{"compound": "rhombohedral Li2CuAlAs2", "space_group": "R3m", "method": "DFT (PBEsol)", "cell length a [Å]": 4.119, "lattice parameter c [Å]": 20.32, "D_calc [g/cm³]": 4.244, "average nearest-neighbor distance [Å]": 2.440, "shortest Li nearest-neighbour distance [Å]": 2.357, "distance from Li to its farthest first-shell neighbor [Å]": 2.988}
{"compound": "HfTaCSi", "space_group": "R3m", "system": "at 10 GPa", "method": "r2SCAN meta-GGA", "cell length a [Å]": 3.149, "lattice parameter c [Å]": 19.57, "D_calc [g/cm³]": 11.84, "average nearest-neighbor distance [Å]": 2.311, "mean distance between the hafnium site and the 3 closest atoms [Å]": 2.219}
{"compound": "trigonal ZnHgSeTe", "space_group": "P3m1", "method": "DFT (PBE)", "V/N [A^3/atom]": 30}
{"compound": "monoclinic Sc2InAlN4", "space_group": "P2/m", "system": "biaxially strained by -0.5% in the (001) plane", "method": "GW (G0W0 from PBE)", "theoretical bandgap [eV]": 2.5}
{"compound": "monoclinic Zr2Se3S", "space_group": "Cm", "method": "SevenNet-l3i5+D3(BJ) (machine-learned potential)", "remark": "without LO-TO splitting", "maximum zone-center phonon frequency (no LO-TO splitting) [cm⁻¹]": 324}
{"compound": "L12 VPt3", "method": "DFT (PBEsol)", "bulk modulus [GPa]": 274}
{"compound": "CsRbCl8", "space_group": "Pc", "system": "-0.75% biaxial strain in the (100) plane", "method": "DFT (PBE)", "E(ε) − E(0) [meV per atom]": 0.239, "average in-plane stress (tensile positive) [GPa]": -0.048}
{"compound": "orthorhombic InAl2As2Sb", "space_group": "Imm2", "method": "DFT (PBEsol)", "V/N [A^3/atom]": 26}
{"compound": "monoclinic ScGaAl2N4", "space_group": "Cm", "method": "MACE-MPA-0 (machine-learned potential)", "V/N [A^3/atom]": 12}
{"compound": "indium monosulfide (InS)", "system": "freestanding sheet, cell parameters taken from InSe", "method": "DFT (PBE)", "ionization energy [eV]": 6.3}
{"compound": "monoclinic Zn3S2Se", "space_group": "Cc", "system": "uniaxial [100] strain of -1.6%", "method": "PET-OMat-S (machine-learned potential)", "E(ε) − E(0) [meV per atom]": 1.429, "uniaxial normal stress (compression negative) [GPa]": -1.343}
{"compound": "tetragonal tantalum pentoxide (Ta2O5)", "space_group": "I4/mmm", "method": "DFT-LDA", "remark": "doubtful: it includes the strain energy of another functional's geometry", "heat of formation [eV atom⁻¹]": -3.0, "experiment": "Ta2O5 (phase not stated): formation enthalpy -2090 kJ/mol (298 K)"}
{"compound": "monoclinic PdAg3Cu2Sn2", "space_group": "Pm", "method": "PET-MAD-S 1.6 (machine-learned potential)", "heat of formation [eV atom⁻¹]": 0.0}
{"compound": "orthorhombic HfTi3O8", "space_group": "C222", "system": "biaxially strained by -2% in the (001) plane", "method": "GFN1-xTB (tight binding)", "E(ε) − E(0) [meV per atom]": 5.235, "average in-plane stress (tensile positive) [GPa]": -3.984}
{"compound": "WMoS2Te2", "system": "freestanding sheet, strained +2.4% along both in-plane axes", "method": "DFT (PBEsol)", "E(ε) − E(0) [meV per atom]": 13.63, "mean in-plane 2D stress (positive = tensile) [N/m]": 2.887}
{"compound": "Sr2ZrTiO6", "space_group": "I4/m", "method": "optB88-vdW", "remark": "doubtful: it includes the strain energy of another functional's geometry", "heat of formation [eV atom⁻¹]": -3.6}
{"compound": "tetragonal copper aluminum oxide (CuAlO2)", "space_group": "I4mm", "system": "8 GPa", "method": "DFT-LDA", "density of states within about 0.2 eV of the Fermi energy [states/eV per atom]": 0.274, "Fermi velocity averaged over the Fermi surface [10⁵ m/s]": 3.180}
{"compound": "monoclinic lithium niobate (LiNbO3)", "space_group": "P2_1/c", "system": "uniaxial [100] strain of -2.25%", "method": "DFT (PBEsol)", "cell length a [Å]": 6.060, "lattice constant b [Å]": 8.246, "lattice parameter c [Å]": 9.452, "D_calc [g/cm³]": 4.159, "average nearest-neighbor distance [Å]": 1.900, "shortest Li nearest-neighbour distance [Å]": 1.890, "experiment": "unstrained LiNbO3 (R3c): density 4.64 g/cm³ (298 K)"}
{"compound": "vacancy-ordered double perovskite potassium hexabromoplatinate(IV)", "method": "TPSS", "remark": "doubtful", "hole effective mass mh* harmonically averaged over directions [m0]": 1.284}
{"compound": "monoclinic Cd3SeTe2", "space_group": "Cm", "system": "uniaxial [001] strain of -1%", "method": "bond-order (force field)", "V/N [A^3/atom]": 32}
{"compound": "tetragonal lead titanate", "space_group": "P4mm", "system": "+2% biaxial strain in (110), no Poisson relaxation", "method": "MACE-MPA-0 (machine-learned potential)", "E(ε) − E(0) [meV per atom]": 6.407, "average in-plane stress (tensile positive) [GPa]": 3.419}
{"compound": "orthorhombic Pb2ZrSnO6", "space_group": "Amm2", "method": "DFT (PBEsol)", "remark": "doubtful: it includes the strain energy of another functional's geometry", "ΔE relative to the Pmm2 configuration [meV per atom]": -9.799}
{"compound": "rhombohedral Zn5S4Se", "space_group": "R3m", "method": "r2SCAN meta-GGA", "electron band mass [m0]": 0.18}
{"compound": "cubic cobalt (Co)", "space_group": "Fm-3m", "system": "20 GPa", "method": "DFT (PBEsol)", "V/N [A^3/atom]": 10, "experiment": "Co (Fm-3m) at ambient pressure: volume 11.13 Å³/atom (diffraction)"}